Calculated properties

- Ca₂GaNiPt (Imm2, orthorhombic): MACE-MPA-0 (machine-learned potential) (remark: without LO-TO splitting) highest optical phonon frequency at Γ 192 cm⁻¹
- ordered GaSb₀.₂As₀.₈ (I4̄m2, tetragonal): PET-MAD-S 1.6 (machine-learned potential) elastic constant C44 49.69 GPa, Poisson's ratio (Hill) 0.235, estimated Vickers hardness (empirical correlation) 5.806 GPa, polycrystalline longitudinal sound velocity 4.564 km s⁻¹, S-wave velocity of the polycrystalline material 2.685 km s⁻¹, Debye temperature from elastic constants 307.3 K
- CHf₄N₃ (Cmmm, orthorhombic), lattice fixed to that of Ti₄CN₃: DFT (PBEsol) DOS within ~0.2 eV of EF 0.206 states/eV per atom
- ordered In₀.₂₅Al₀.₇₅P₀.₅Sb₀.₅ (Cmm2, orthorhombic): PBE0 calculated band-gap energy 1.8 eV
- TiPt6Pd (P4/mmm), +2% biaxial strain in the (001) plane: DFT (PBEsol) calculated band-gap energy 0.0 eV
- NaO (C2/m, monoclinic): r2SCAN meta-GGA lowest ω_opt(Γ) (< 0 if imaginary) 92.83 cm⁻¹, mean electronic dielectric constant ε∞ 2.317, static refractive index n(0) averaged over directions 1.522
- Br₆HOs (C2/m, monoclinic), external pressure of 8 GPa: r²SCAN+SOC largest local magnetic moment (spin contribution) 1.471 Bohr magnetons, largest single-atom μ_orb (magnitude) 0.039 Bohr magnetons
- Ga₂Mg₃O₆ (R3m, rhombohedral), -1.6% (0001) biaxial strain: WC calculated minimum direct band gap 2.802 eV
- AgAlO₂ (P6₃/mmc, hexagonal), -1% (0001) biaxial strain: DFT (PBEsol) lowest ω_opt(Γ) (< 0 if imaginary) 49.58 cm⁻¹, κl,avg (300 K) 49.12 W/m-K, κph(300 K) perpendicular to the c axis 54.39 W/m-K, phonon thermal conductivity along the c-axis at room temperature 38.56 W/m-K, directionally averaged lattice thermal conductivity at room temperature without isotope scattering 49.75 W/m-K
- Au₂NiZn (Pmmm, orthorhombic): vdW-DF2 formation energy 0.0 eV atom⁻¹
- AuFe₂Zn (P4/mmm, tetragonal): PET-OMat-S (machine-learned potential) Voigt–Reuss–Hill shear modulus 49.73 GPa, modulus of elasticity (Hill average) 132.6 GPa, elastic constant C11 167.1 GPa, elastic constant C12 119.1 GPa, elastic constant C13 115.6 GPa, elastic constant C33 160.8 GPa
- FInO₃Se (P2₁/m, monoclinic): HSEsol+SOC average volume per atom 15 A^3/atom
- SrCuO2 (Cmcm), -3% biaxial strain in the (010) plane, other dimensions held: PET-OMAD-S (machine-learned potential) (remark: without LO-TO splitting) highest optical phonon frequency at Γ 643 cm⁻¹; vs expt.: unstrained SrCuO2 (Cmcm): highest zone-centre phonon = 580 cm⁻¹ (single crystal, polarized far-infrared reflectivity fit)
- BaCo₂Sn₂ (I4/mmm, tetragonal), lattice fixed to that of BaIr₂Sn₂: r2SCAN meta-GGA mean NN distance 2.777 Å, ⟨d⟩ from the Co site to its 4 NNs 2.568 Å
- Bi₂Pb₃Se₆ (R3̄m, rhombohedral): rVV10 formation energy -0.5 eV atom⁻¹
- AlAuS₂ (I4̄2d, tetragonal): DFT (PBEsol) hole effective mass (harmonic mean over directions) 0.434 m_e, Γ-point frequency of the computational cell's topmost phonon branch 437.9 cm⁻¹
- TiYZr (P3m1, trigonal): SevenNet-l3i5 (machine-learned potential) (remark: without LO-TO splitting) highest optical phonon frequency at Γ 179 cm⁻¹
- ordered In₀.₂Al₀.₈P₀.₄Sb₀.₆ (Cm, monoclinic): DFT-LDA (remark: doubtful) me* 0.32 m_e
- CuIr₂Mo (P4/mmm, tetragonal): RPA@r²SCAN formation energy -0.1 eV atom⁻¹
- Pt₃V (Pm3̄m, cubic), -2% uniaxial strain parallel to [111]: DFT (PBEsol) DOS within ~0.2 eV of EF 1.056 states/eV per atom, spin polarization near the Fermi level 73.61 %, largest local magnetic moment (spin contribution) 1.415 Bohr magnetons, total energy per atom referenced to zero strain 7.411 meV/atom, σ (uniaxial, tension positive) -8.321 GPa; vs expt.: unstrained Pt3V (phase not stated): ordered moment = 1 μB (for V, 1.7 K, atomically ordered)
- ordered MgZr₀.₅Ti₀.₅ (P4mm, tetragonal): r²SCAN+rVV10 DOS within ~0.2 eV of EF 0.573 states/eV per atom, average Fermi velocity 3.592 10⁵ m/s
- Rb2AuBr (P4/mmm): BEEF-vdW elastic constant C13 5.28 GPa, elastic constant C33 27.58 GPa, elastic constant C44 5.80 GPa, Poisson's ratio (Hill) 0.251, polycrystalline longitudinal sound velocity 2.162 km s⁻¹, S-wave velocity of the polycrystalline material 1.247 km s⁻¹
- Mg3ZnO4 (P4/mmm): DFT (PBEsol) average volume per atom 9 A^3/atom
- InRu₂Zr (Fm3̄m, cubic): HSE06 hybrid DFT calculated band-gap energy 0.0 eV